- calcium hafnium lead oxide (CaHfPb2O6) (space group F-43m, cubic): HSE06 strong-absorption edge at α = 10 × 10⁴ cm⁻¹ 5.016 eV, reflectance R at λ = 589 nm 13.39 %, index of refraction n for 589 nm light 2.154, imaginary refractive index (589 nm) 0.000, index of refraction n for 193 nm light 2.171, imaginary refractive index (193 nm) 1.261
- intermetallic NbMnRhAl (space group F-43m, cubic): MACE-MPA-0 (machine-learned potential) frequency of the lowest Γ-point optical mode (negative values denote imaginary frequencies) 176.2 cm⁻¹
- Ti (space group Im-3m): r2SCAN volume 17.2 A^3/atom; vs expt.: volume = 17.68 Å³/atom (298 K, diffraction)
- lithium tantalum oxide (Li7TaO6) (space group R3, rhombohedral), +1% isotropic strain within the (10-10) plane: r2SCAN volume 9.2 A^3/atom
- intermetallic MnPtNi4 (space group Cmmm, orthorhombic): PBEsol (remark: without LO-TO splitting) maximum zone-center phonon frequency (no LO-TO splitting) 269 cm⁻¹
- intermetallic Fe3Ni (space group Immm, orthorhombic): LDA near-Fermi-level density of states (DOS, window half-width ≈ 0.2 eV) 1.130 states/eV per atom, avg. Fermi velocity vF 2.479 10⁵ m/s, spin polarisation of the electronic states near the Fermi level -44.77 %, max. atomic spin moment ms 2.521 μ_B
- chromium gold telluride (CrAuTe4) (space group P2/m, monoclinic): PBEsol near-Fermi-level density of states (DOS, window half-width ≈ 0.4 eV) 0.373 states/eV per atom, max. atomic spin moment ms 2.810 μ_B
- TiNi3SiGe (space group P-6m2, hexagonal): PBEsol computed band gap Eg 0.00 eV
- Nb2Ta2S7Te (space group Pm): r2SCAN+D3(BJ) volume 20.6 A^3/atom
- C6H8I2N2Ni (space group P2/c, monoclinic): rSCAN (remark: doubtful: it includes the strain energy of another functional's geometry) E_f -0.21 eV per atom
- C2H6Zn (space group P2_1/c, monoclinic), under an applied pressure of 4 GPa: r2SCAN+rVV10 computed smallest direct gap 4.823 eV
- Nb5CuAl4 (space group P4/mmm): PBEsol volume 16.0 A^3/atom
- fcc rhodium: PBEsol crystal density 12.66 g cm⁻³, average nearest-neighbor distance 2.673 Å, unit-cell edge length a 3.780 Å, mean Rh-site bond distance (CN = 12) 2.673 Å; vs expt.: density = 12.41 g/cm³ (wrought metal), a = 3.804 Å (cF4)
- Ag3Cu3Ga2 (space group Pmmm): BEEF-vdW volume 15.7 A^3/atom
- MgCu5S5Se (space group P3m1, trigonal), -1.5% isotropic strain within the (0001) plane: HSE06 near-Fermi-level density of states (DOS, window half-width ≈ 0.4 eV) 0.498 states/eV per atom
- intermetallic SrMgPt4Sn2 (space group R-3m, rhombohedral): r2SCAN unit-cell edge length a 4.508 Å, length of lattice vector c 27.56 Å, crystal density 11.60 g cm⁻³, average nearest-neighbor distance 2.717 Å, min. Sr–1NN distance 3.304 Å, distance from strontium to the furthest atom in its first coordination sphere 3.799 Å
- calcium gold phosphide (CaAu4P2) (space group Cmmm, orthorhombic): PET-MAD-S 1.6 (machine-learned potential) E_f -0.36 eV per atom
- ordered AgSn0.5Ge0.5SiP3 (space group P1, triclinic), P1 ordering, 57% unlike pairs: PBEsol volume 20.7 A^3/atom
- Al6Se5S (space group P3m1, trigonal), under an applied pressure of 2 GPa: r2SCAN+D4 hole effective mass mh* harmonically averaged over directions 0.444 m₀
- intermetallic Rh4AuMg3 (space group P4/mmm, tetragonal): vdW-DF-cx near-Fermi-level density of states (DOS, window half-width ≈ 0.2 eV) 1.029 states/eV per atom
- Pb4Zn2N2AsP (space group Pm, monoclinic): HSE06 computed smallest direct gap 0.646 eV
- TaTi3V6W2 (space group R-3m), R-3m order with 38% unlike pairs: PBEsol near-Fermi-level density of states (DOS, window half-width ≈ 0.4 eV) 1.504 states/eV per atom, relative energy E_rel (reference: R3m ordering) -0.152 meV atom⁻¹
- ordered K1.5Rb1.5H2Br (space group C2, monoclinic): r2SCAN computed smallest direct gap 4.099 eV
- TlGeSbBr6 (space group P312, trigonal): PET-OMAD-S (machine-learned potential) (remark: without LO-TO splitting) maximum zone-center phonon frequency (no LO-TO splitting) 176 cm⁻¹
- C8H4As2 (space group P21/c): GAM (remark: doubtful: it includes the strain energy of another functional's geometry) E_f 0.25 eV per atom
- ordered Zr1.5Ti0.5CGa (space group P3m1, trigonal): PET-MAD-S 1.6 (machine-learned potential) stiffness matrix element C44 95.09 GPa, Poisson's ratio (Voigt–Reuss–Hill average) 0.200, longitudinal sound velocity vl (polycrystalline) 6.452 km/s, polycrystalline transverse sound velocity 3.951 km/s, Debye temperature from elastic constants 513.6 K
- ordered HgSn0.5Ge0.5Sb1.5P0.5 (space group P1, triclinic): LDA near-Fermi-level density of states (DOS, window half-width ≈ 0.2 eV) 0.048 states/eV per atom
- intermetallic Zr2Ir2SnAl (space group P-6m2, hexagonal): AM05 near-Fermi-level density of states (DOS, window half-width ≈ 0.2 eV) 0.599 states/eV per atom
- SnGe2SiS8 (space group P-4): MACE-MPA-0 (machine-learned potential) stiffness matrix element C44 21.18 GPa, Poisson's ratio (Voigt–Reuss–Hill average) 0.233, longitudinal sound velocity vl (polycrystalline) 3.710 km/s, polycrystalline transverse sound velocity 2.189 km/s, Debye temperature from elastic constants 244.6 K
- C20H10N2 (space group P-1, triclinic), under an applied pressure of 4 GPa: evGW0@r2SCAN computed smallest direct gap 2.003 eV
- cesium manganese fluoride (Cs2MnF5) (space group P4/mmm, tetragonal), +0.5% isotropic strain within the (001) plane: PBEsol (remark: not the ground state) volume 21.2 A^3/atom
- As2S3 (space group P21/m): PBEsol G_VRH 19.04 GPa, Hill Young's modulus EH 45.54 GPa, Poisson's ratio (Voigt–Reuss–Hill average) 0.196, longitudinal sound velocity vl (polycrystalline) 3.627 km/s, polycrystalline transverse sound velocity 2.230 km/s; vs expt.: As2S3 (amorphous): shear modulus = 6.24 GPa (glass, listed for glass transition range), Young's modulus = 15.861 GPa, Poisson's ratio = 0.295, longitudinal speed of sound = 2.6 km/s (298 K), transverse speed of sound = 1.49 km/s (290 K)